crystal  space group  case  functional  atomic volume [Å³/atom]  measured
Zn2Sn3O5  I4/mmm, no. 139  -  MACE-MPA-0 (machine-learned potential)  16.4  -
InBN2  P-6m2  -  LDA  11.3  -
CoMn2Li6O6  C2/c, no. 15  -  PBE+U  10.2  -
brookite titanium dioxide  Pbca, no. 61  uniaxially strained by -1.5% along [010]  GGA-PBE  11.0  unstrained TiO2 (Pbca): volume = 10.72 Å³/atom (diffraction)
WSnO5  Pmc21, no. 26  +0.8% biaxial strain parallel to (100)  GGA-PBE  18.4  -
Pb4Te3Se  Pm-3m  -2% uniaxial strain along [110]  GFN1-xTB (tight binding)  29.1  -
Sn2ZrSi3O12  P1, no. 1  -  GGA-PBEsol  14.8  -
Hf2LaNaS6  Amm2, no. 38  -  MACE-MPA-0 (machine-learned potential)  24.5  -
ZrHfMg2O6  P4/mmm, no. 123  -  GGA-PBEsol  13.4  -
beta-FeB  Pnma  no spin  revPBE  7.9  FeB (Pnma): volume = 8.23 Å³/atom (300 K, diffraction)
InBSb2  R3m, no. 160  -  GGA-PBEsol  25.6  -
Zn3HgS4  Pm, no. 6  +3% biaxial strain parallel to (010)  GGA-PBEsol  21.3  -
Pb3GeSn2  I-4m2, no. 119  under 3 GPa  GGA-PBEsol  33.2  -
W3MoO12  I4mm  at 12 GPa  PET-MAD-S 1.6 (machine-learned potential)  13.0  -
BaSrZr2O6  Cmcm  -0.8% biaxial strain in the (001) plane  r²SCAN  14.3  -
Ge2Si  P3m1, no. 156  -  GFN1-xTB (tight binding)  23.5  -
Pb2Mn4O9F2  C2/m, no. 12  -  PBE+U  12.0  -
W3NbS8  Pm, no. 6  -  rev-vdW-DF2  18.4  -
LiPtInGa  F-43m  -  GGA-PBEsol  15.8  -
WHfTe4  P2/m, no. 10  -  rev-vdW-DF2  27.0  -
Mg4SnSiO8  F-43m  -1.5% biaxial strain in the (001) plane  rigid-ion Morse (force field)  10.7  -
AgKCsSbCl6  F-43m, no. 216  -  r²SCAN  30.1  -
Sn2Ni2Cu3Ag  R3m, no. 160  -  MACE-MPA-0 (machine-learned potential)  14.8  -
SnSi4C  P3m1, no. 156  +0.8% biaxial strain parallel to (0001)  r²SCAN  19.0  -
C54 TiSi2  Fddd  +0.75% uniaxial strain along [100]  optB88-vdW  14.5  unstrained TiSi2 (Fddd): volume = 14.14 Å³/atom (diffraction)
GaZn2Mg6N  P4/mmm, no. 123  -  GGA-PBE  20.8  -
Mg2CdZnO4  Pm  -1.6% biaxial strain in the (001) plane  MACE-MPA-0 (machine-learned potential)  13.1  -
InScY6N8  C2/m, no. 12  +1% biaxial strain parallel to (001)  GGA-PBEsol  13.9  -
AlSc2YN4  Cm, no. 8  +2% biaxial strain parallel to (001)  SevenNet-l3i5 (machine-learned potential)  12.1  -
ZrSiO4 (zirconium silicate)  F-43m, no. 216  -  PET-MAD-S 1.6 (machine-learned potential)  23.2  ZrSiO4 (I41/amd): volume = 10.91 Å³/atom (diffraction)
Al5P3Sb2  R3m, no. 160  -  MACE-MPA-0 (machine-learned potential)  23.9  -
Li2H2OS  Pm, no. 6  -  GGA-PBE  11.4  -